Calculated properties

PET-OMat-S (machine-learned potential) gives Ag3Cu3Sn2 (Pm) (+2% biaxial strain in the (001) plane, other dimensions held) an E_strain of 7.706 meV atom⁻¹ and a mean in-plane stress σ∥ (positive = tensile) of 3.418 GPa.
DFT (PBEsol) predicts that low cristobalite (SiO2) has a ΔE (vs. C2221 phase) of -0.46 meV atom⁻¹.
r2SCAN meta-GGA predicts that Hf2ZrVO8 (Cmmm) (-3.6% biaxial strain in the (001) plane, other dimensions held) has a theoretical bandgap energy of 0.48 eV.
DFT (PBEsol) predicts that Ba2GaSbO6 (P4/mmm) (on the lattice of Ba2InSbO6) has a ⟨dNN⟩ of 2.192 Å and an average nearest-neighbor distance at the 6-coordinate Ga site of 2.116 Å.
DFT (PBEsol) predicts that Li2GeO3 (Cmc2_1) (-2.4% biaxial strain in the (001) plane, other dimensions held) has a ⟨dNN⟩ of 1.789 Å, a distance from lithium to the closest atom in its first coordination shell of 1.883 Å and a distance from lithium to the furthest atom in its first coordination sphere of 2.053 Å.
DFT (PBE) gives B20 CoSi (+3% shear strain between [001] and [110]) a ⟨dNN⟩ of 2.313 Å, a distance from cobalt to the closest atom in its first coordination shell of 2.290 Å and a distance from cobalt to the furthest atom in its first coordination sphere of 2.773 Å.
vdW-DF-cx gives SnZnO2 (P4mm) an atomic volume of 16.4 Å³ per atom.
When unstrained PbS0.5Se0.5 (alloy, Fm-3m) is measured, the band gap is 0.33 eV (300 K). HSE06 hybrid DFT predicts that ordered PbS0.5Se0.5 (Pmm2) (+1% uniaxial strain along [010]) (remark: doubtful: the step to a band edge, which was taken from another method's bands, may not hold here) has a theoretical bandgap energy of 1.00 eV.
SevenNet-l3i5 (machine-learned potential) predicts that ZrNb3C2N2 (P-3m1) (P-3m1 order with 25% unlike pairs) has a shear sound speed (polycrystalline) of 4.340 km/s and a ΘD (elastic) of 637.5 K.
DFT (PBEsol) gives MgCdTe2 (P3m1) (at 2 GPa) a lattice constant a of 4.505 Å, a c lattice constant of 7.349 Å, a ρ of 5.039 g/cm3, a ⟨dNN⟩ of 2.751 Å, a distance from tellurium to the closest atom in its first coordination shell of 2.740 Å and a distance from tellurium to the furthest atom in its first coordination sphere of 2.774 Å.
DFT (PBEsol) gives Ag2TaNbO6 (R3) (+0.8% biaxial strain in the (11-20) plane) (remark: doubtful) a hole effective mass (harmonic mean over directions) of 1.696 m_e.
MACE-MPA-0 (machine-learned potential) gives Mg2HgZnSe4 (P4mm) (remark: doubtful: it relaxed to a cell whose proportions differ from the given one's by over 8%) a lowest zone-centre optic mode frequency (negative when imaginary) of -47.53 cm^-1.
DFT (PBE) gives tetragonal rutile SnO2 (at 8 GPa) a lowest zone-centre optic mode frequency (negative when imaginary) of -55.12 cm^-1.
DFT (PBEsol) predicts that GaAl2PAs2 (Cm) (-1.5% biaxial strain in the (001) plane) has a hole effective mass (harmonic mean over directions) of 0.227 m_e, an E_strain of 4.458 meV atom⁻¹ and a mean in-plane stress σ∥ (positive = tensile) of -2.118 GPa.
PET-MAD-S 1.6 (machine-learned potential) gives PbGe (P-3m1) an atomic volume of 32.2 Å³ per atom.
r2SCAN meta-GGA predicts that MgZnSn4O10 (Amm2) (-1% biaxial strain in the (001) plane) has an electron effective mass of 0.27 m_e.